{"compound": "CaIn₂As", "space_group": "P4/mmm", "method": "sX-LDA", "computed bandgap energy [eV]": 0.00}
{"compound": "Nb₂Mn₃Au", "space_group": "P6₃/mmc", "method": "HSE06", "electronic density of states near the Fermi level (within about 0.4 eV) [states/eV per atom]": 0.590}
{"compound": "TiNi₄Al₅", "space_group": "P4/mmm", "system": "under biaxial strain of +2% in the (001) plane, other dimensions fixed", "method": "TM", "electronic density of states near the Fermi level (within about 0.2 eV) [states/eV per atom]": 0.515}
{"compound": "Ni3Si", "space_group": "Pm-3m", "system": "+2% biaxial strain in the (110) plane", "method": "MACE-MPA-0 (machine-learned potential)", "ΔE vs. the undeformed cell [meV per atom]": 10.08, "average in-plane normal stress (+ tensile, − compressive) [GPa]": 7.238}
{"compound": "Ti4Al3", "space_group": "P6/mmm", "method": "EAM (force field)", "remark": "doubtful: it relaxed to a cell whose proportions differ from the given one's by over 8%", "G_Hill [GPa]": 43.84, "Hill-averaged Young's modulus [GPa]": 117.5, "elastic tensor component C11 [GPa]": 189.2, "elastic tensor component C12 [GPa]": 86.63, "elastic tensor component C13 [GPa]": 83.01, "elastic tensor component C33 [GPa]": 220.0}
{"compound": "CoAuIn", "space_group": "Imma", "method": "r²SCAN", "spin polarisation near the Fermi level [%]": -37.52, "maximum local spin moment [μB]": 1.500}
{"compound": "MnTe2", "space_group": "R-3m", "system": "-2.4% biaxial strain in the (0001) plane, other dimensions held", "method": "rev-vdW-DF2", "magnetic moment per atom [Bohr magnetons per atom]": 0.87}
{"compound": "CaTiNb2O8", "space_group": "I-4m2", "method": "GGA-PBEsol", "lowest photon energy hν with α ≥ 10 μm⁻¹ [eV]": 2.871, "589 nm reflectivity [%]": 20.59, "real part of the complex refractive index at 589 nm": 2.662, "extinction coefficient κ (λ = 589 nm)": 0.010, "real part of the complex refractive index at 193 nm": 2.187, "extinction coefficient κ (λ = 193 nm)": 1.519}
{"compound": "SrCoInO₆", "space_group": "P3̄1c", "method": "r²SCAN", "remark": "doubtful: two programs disagree under PBEsol", "formation energy from the elements [eV/atom]": -1.33}
{"compound": "CF5NS2", "space_group": "P-1", "method": "HSE06+D3", "atomic volume [Å^3/atom]": 15.5, "expt.": "volume = 15.72 Å³/atom (diffraction)"}
{"compound": "PdPtNi4B2", "space_group": "Amm2", "system": "+1.6% biaxial strain in the (001) plane", "method": "r²SCAN", "atomic volume [Å^3/atom]": 10.5}
{"compound": "TaRuPd4", "space_group": "F-43m", "method": "MS-B86bl", "formation energy from the elements [eV/atom]": 0.12}
{"compound": "Ti8FeCo3In4", "space_group": "P1", "method": "PET-OMAD-S (machine-learned potential)", "atomic volume [Å^3/atom]": 16.2}
{"compound": "L10 NiFe", "space_group": "P4/mmm", "system": "sheared by +4.5% between the [001] and [110] axes", "method": "HSE06", "computed bandgap energy [eV]": 0.00}
{"compound": "Sc2MnNi3", "space_group": "Cmmm", "system": "-0.8% uniaxial strain along [001]", "method": "GGA-PBEsol", "electronic density of states near the Fermi level (within about 0.2 eV) [states/eV per atom]": 0.701, "spin polarisation near the Fermi level [%]": -21.47, "maximum local spin moment [μB]": 3.325, "ΔE vs. the undeformed cell [meV per atom]": 0.284, "uniaxial stress (tension positive) [GPa]": -0.598}
{"compound": "Ag₄AlGa₃Te₈", "space_group": "P1", "method": "PET-OMAD-S+D3(BJ) (machine-learned potential)", "formation energy from the elements [eV/atom]": -0.11}
{"compound": "MoPt2-type VPt₂", "method": "optB88-vdW", "electronic density of states near the Fermi level (within about 0.2 eV) [states/eV per atom]": 0.698, "avg. Fermi velocity vF [10⁵ m/s]": 4.615}
{"compound": "InAl4As4Sb", "space_group": "R3m", "method": "HSE06", "atomic volume [Å^3/atom]": 25.2}
{"compound": "LuGa₂", "space_group": "P6/mmm", "method": "PET-MAD-S 1.6 (machine-learned potential)", "remark": "doubtful: it relaxed to a cell whose proportions differ from the given one's by over 8%", "formation energy from the elements [eV/atom]": -0.63}
{"compound": "Co₂Pt", "space_group": "Cmcm", "system": "[100] axis strained uniaxially by -1.2%", "method": "GGA-PBEsol", "magnetic moment per atom [Bohr magnetons per atom]": 1.28}
{"compound": "InGa₄P₃Sb₂", "space_group": "Imm2", "system": "[001] axis strained uniaxially by -0.8%", "method": "PBEsol0", "computed min. direct gap [eV]": 1.341}
{"compound": "Mg₂FePN₄", "space_group": "Fmm2", "method": "MACE-MPA-0 (machine-learned potential)", "atomic volume [Å^3/atom]": 11.4}
{"compound": "Ba₂SnI₆", "space_group": "R3̄m", "system": "at the lattice parameters of Sr₂SnI₆", "method": "r2SCAN+rVV10", "remark": "doubtful", "hole effective mass (harmonic mean over directions) [m_0]": 1.647}
{"compound": "Nb₃Te₂", "space_group": "I4/mmm", "system": "[110] axis strained uniaxially by +0.75%", "method": "LDA", "electronic density of states near the Fermi level (within about 0.2 eV) [states/eV per atom]": 0.502}